First-principles data

When the (10-10) face of trigonal Pb3Sn3S2Se4 in #164 (d_slab = 7.3 Å) is calculated with DFT (PBEsol), the calculated minimum direct band gap is 0.785 eV.

When the (010) surface of K2CdO2 in Pbcn (9.2 Å film) is calculated with hybrid DFT (HSE06), the calculated minimum direct band gap is 2.122 eV.

When the (100) face of tetragonal Ag2AlBO4 in #82 (d_slab = 9.6 Å) is calculated with hybrid DFT (HSE06), the calculated minimum direct band gap is 2.661 eV.

When tetragonal zircon BiVO4 in #141 is calculated with DFT (LDA), the calculated minimum direct band gap is 2.599 eV.

We ran HSE12s on Hf2SnS6 in P-31m and found that its calculated minimum direct band gap is 1.928 eV and its directionally averaged hole effective mass (harmonic mean) is 0.858 m0.

When the (010) face of diaspore-type HGaO2 (d_slab = 4.5 Å) is calculated with DFT (r2SCAN), the calculated minimum direct band gap is 3.563 eV. Experimentally, HGaO2 (Pnma) has a band gap of 4.9 eV (nanostructure, UV-vis absorption).

We ran r2SCAN+rVV10 on a freestanding sheet of tetragonal antiperovskite Li2HOCl (number of layers: 1) and found that its calculated minimum direct band gap is 4.368 eV.

When a thin (110)-oriented layer of CsH2N (around 10 Å in thickness, indices relative to the ordered structure's axes, outermost H exchanged for Li) is calculated with HSE12, the calculated minimum direct band gap is 0.843 eV.